cubic Fe4MnO8Zn (No. 216); r2SCAN+U; V/N: 11 Å^3/atom
orthorhombic CCa2F2O3 (No. 60); r2SCAN; V/N: 12 Å^3/atom [experiment: volume 11.82 Å³/atom (diffraction)]
monoclinic Cu2MgS3SeSi (No. 8); r2SCAN; V/N: 19 Å^3/atom
CdSbS2Br (C2/m); r2SCAN; V/N: 25 Å^3/atom [experiment: volume 24.56 Å³/atom (293 K, diffraction)]
hexagonal CePPd (No. 194); r2SCAN; V/N: 20 Å^3/atom
cubic CrF6Sc (No. 225); r2SCAN+U; V/N: 15 Å^3/atom
rhombohedral Ba2N (No. 166); r2SCAN+rVV10; V/N: 35 Å^3/atom [experiment: volume 35.03 Å³/atom (293 K, diffraction)]
monoclinic CaNi2O4 (No. 13); r2SCAN+U; V/N: 11 Å^3/atom
tetragonal CaGeLi2O4 (No. 121); r2SCAN; V/N: 11 Å^3/atom [experiment: volume 10.89 Å³/atom (diffraction)]
BaMg2Si2O7 (C2/c); r2SCAN; V/N: 13 Å^3/atom [experiment: volume 13.19 Å³/atom (diffraction)]
cubic AuCr2Se4 (No. 227); r2SCAN; V/N: 21 Å^3/atom
monoclinic N2S3Y4 (No. 12); r2SCAN; V/N: 21 Å^3/atom